compound & symmetry & case & theory & remark & result & measured \\
\hline
orthorhombic Li$_{2}$CdSnS$_{4}$ & Pmn2$_{1}$ & - & r²SCAN+rVV10 & - & electron effective mass m* 0.30 m_e & - \\
tetragonal TiTa$_{4}$C$_{5}$ & I4/mmm & - & r²SCAN, for the best-conducting or the mean polarisation & above a zero of ε1 at 2.36 eV that is too damped to count & ħω_p of the lowest plasmon (most conductive polarisation or polarisation average) 23.61 eV & - \\
beta-SnSe & Cmcm & - & HSE06 with spin-orbit coupling & - & minimum direct gap minus fundamental gap from HSE06 with spin-orbit coupling 0.11 eV; SOC-induced band gap narrowing (HSE06) 0.03 eV & - \\
orthorhombic Ba$_{7}$Ga$_{4}$Sb$_{9}$ & Pmmn & - & r²SCAN+rVV10, from the optical spectrum & - & plasma frequency of the Drude term 1.72 eV & - \\
tetragonal Na$_{2}$Tl$_{2}$OBr$_{2}$ & I4/mmm & - & rev-vdW-DF2 & - & V/N 26.8 Å^3/atom & - \\
KCdI3 & Cmcm & temperature: 300 & self-consistent phonons (a learned potential corrected by PBEsol, on DFT's structure as the potential relaxed it when warm) & - & SCPH static-limit frequency of the lowest superlattice phonon at 300 K with a potential corrected to the PBEsol level 17 1/cm; static ω$_{min}$ of the cell-doubling modes (SCPH, 300 K, PBEsol-corrected potential) 17 1/cm; lowest static ω$_{opt}$(Γ) (SCPH, 300 K, PBEsol-corrected potential) 28 1/cm; anharmonicity metric σ$_{A}$ (SCPH, T = 300 K, relaxed with an MLFF corrected to the PBEsol level) 0.43; average atomic volume at 300 K calculated within SCPH on a PBEsol-corrected potential 37.07 Å^3/atom; F$_{vib}$(300 K) from SCPH with a PBEsol-corrected MLIP -87.6 meV per atom & - \\
trigonal BaZnO$_{2}$ & P3$_{2}$21 & - & r²SCAN+rVV10 & - & ΔH$_{f}$ -2.31 eV/atom & - \\
cubic Tl$_{3}$TaS$_{4}$ & I$\bar{4}$3m & - & a calculation of effective masses (r²SCAN on HSE06's structure, without spin-orbit coupling) & - & m$_{h}$* along the lightest direction 1.302 m_e; largest principal effective mass of holes 1.302 m_e; vertical energy spacing from the valence band edge to the next band below 0.32 eV & - \\
orthorhombic RbAu & P2$_{1}$2$_{1}$2$_{1}$ & - & r²SCAN & - & volumetric mass density 6.84 g/cm^3; signed distance to the hull of all other phases (positive above) 18 meV per atom; cohesive energy E$_{c}$ 2.40 eV/atom & RbAu (CsCl type, Pm-3m): density = 6.78 g/cm³ \\
orthorhombic LaMg$_{2}$Ni & Cmcm & - & anisotropic Eliashberg theory in PBEsol & - & superconducting transition temperature from anisotropic Eliashberg theory 0.3 K & - \\
half-Heusler ScNiBi & - & temperature: 300, carriers: electrons, doping: 19 & r²SCAN & - & effective polar optical phonon energy 29 meV; longitudinal modulus used as AMSET input 181 GPa & - \\
SrNi2Ge2 & I4/mmm & - & r²SCAN & - & RMS Fermi velocity v$_{F}$,rms 5.41 10⁵ m/s & - \\
tetragonal ThC$_{2}$ & P4$_{2}$/mmc & - & r²SCAN & - & ΔH$_{f}$ -0.03 eV/atom & ThC2 (α, monoclinic, C2/c): formation enthalpy = -117 kJ/mol \\
Rb2PdH4 & I4/mmm & - & r²SCAN+rVV10 & - & V/N 20.6 Å^3/atom & Rb2PdH4 (P42/mnm): volume = 20.60 Å³/atom (diffraction) \\
RbB2F7 & C2/c & - & r²SCAN+rVV10 & - & static dielectric constant ε$_{0}$ 4.0 & - \\
orthorhombic Rb$_{3}$NaGe$_{4}$ & Cmcm & - & r²SCAN & - & net magnetization 0.00 μB/atom & - \\